First-principles data

[HSE06] Sr₈Sb₅Te [I4̄], neutral Sb vacancy (site 2 of 2), 28-atom cell, from the pure elements (remark: doubtful: it includes the strain energy of another functional's geometry): defect formation energy = 1.3 eV
[HSE06] Ni₂AgCuIn₈ [P422], (110) slab, 4.6 Å film (remark: doubtful: it includes the strain energy of another functional's geometry): specific surface energy = 0.7 J/m^2
[LDA] Y2Pt2In3 [C2/m], (001) surface, 20.3 Å film: electronic DOS in a window of about ±0.2 eV centered on the Fermi energy = 0.646 states/eV per atom
[PBEsol] KNi₂Sb₂P₂ [Immm], (100) slab, 9.4 Å film: specific surface energy = 0.9 J/m^2
[PBEsol] Co₃Si [Pmmn], (100) slab, 5.9 Å film: electronic DOS in a window of about ±0.2 eV centered on the Fermi energy = 1.117 states/eV per atom, electron spin polarization in an energy window around E_F = -55.72 %, maximum site-projected spin moment = 1.366 μB
[r²SCAN] CrGaB₂O₆ [R3̄], Zn replacing B, 1 in 8: M_tot per cell = 11 μB, maximum site-projected spin moment = 2.835 μB
[PBEsol] MnFe₂Al [F4̄3m], neutral Al vacancy, 32-atom cell, from the pure elements (remark: doubtful): defect formation energy = 3.3 eV
[HSE12s] WRhPt [Imm2]: electronic DOS in a window of about ±0.2 eV centered on the Fermi energy = 0.447 states/eV per atom, mean Fermi velocity ⟨v_F⟩ = 7.471 10⁵ m/s
[PBEsol] TaNiB [Cmcm], (001) slab, 9.1 Å film: calculated band gap = 0.0 eV
[WC] Pb₂CdTe₃ [Immm], (001) slab, 19.9 Å film: EA = 4.3 eV
[HSE06] InGaZnO4 [R3m], Au substituting for Zn, 1 in 4: calculated largest gap near E_F = 1.533 eV, calculated gap between the highest occupied and lowest unoccupied levels = 1.533 eV, M_tot per cell = 1 μB, maximum site-projected spin moment = 0.532 μB; vs experimental value: undoped InGaZnO4 (R-3m): band gap = 3.5 eV (single crystal)
[HSE06] Cs₄RhO₄ [I4/m] (remark: not the ground state): magnetization M = 0.3 μB per atom
[HSE06] Co₂PtNi₂ [C2/m], (001) slab, 8.1 Å film: calculated band gap = 0.0 eV
[r2SCAN+SOC] ordered NbW₀.₅Mo₁.₅ [Cmmm]: formation energy = -0.1 eV atom⁻¹
[BEEF-vdW] Sc6IrAs2 [P-62m], (10-10) surface, 12.6 Å film (remark: doubtful: it includes the strain energy of another functional's geometry): specific surface energy = 0.9 J/m^2
[r²SCAN] Pd₆Sn₂P [P31m]: electronic DOS in a window of about ±0.4 eV centered on the Fermi energy = 0.264 states/eV per atom
[rev-vdW-DF2] TaW₃Se₈ [Pmm2], neutral Ta-on-W antisite (site 3 of 3), 24-atom cell: electronic DOS in a window of about ±0.4 eV centered on the Fermi energy = 0.470 states/eV per atom
[r2SCAN+D3(BJ)] Hf₂VPtSe₆Te₂ [Pm]: magnetization M = 0.1 μB per atom
[HSE06+D3] tetragonal zirconium oxide sulfide: atomic volume = 13 Å³ per atom; vs experimental value: ZrOS (P213): volume = 15.40 Å³/atom (diffraction)
[PBEsol] AgCu₄Al₂ [I4/mmm], (100) slab, 6.0 Å film (remark: doubtful: the cells may differ in a second way, such as a distortion that only some of them made, so their differences needn't come from the stated change): electronic DOS in a window of about ±0.2 eV centered on the Fermi energy = 0.349 states/eV per atom
[r²SCAN] AuBiTe, (001) film, about 10 Å thick (on the ordered crystal's own axes): ionisation energy = 4.6 eV
[PBEsol] CrAl [Pnma], Mo substituting for Cr (next to 8 Al and 6 Cr), 1 in 16: M_tot per cell = 0.024 μB
[TM] Sr₂PdPt₃Sb₄ [P4̄m2]: electronic DOS in a window of about ±0.4 eV centered on the Fermi energy = 0.478 states/eV per atom
[PBEsol] CaZn₄Al₂ [I4/mmm]: formation energy = -0.1 eV atom⁻¹